Within PET-OMat-S (machine-learned potential), PrAg2Si2 (space group I4/mmm) is found to have an average volume per atom of 19.5 Å³ per atom. Measurements on it find a volume of 19.15 Å³/atom (diffraction).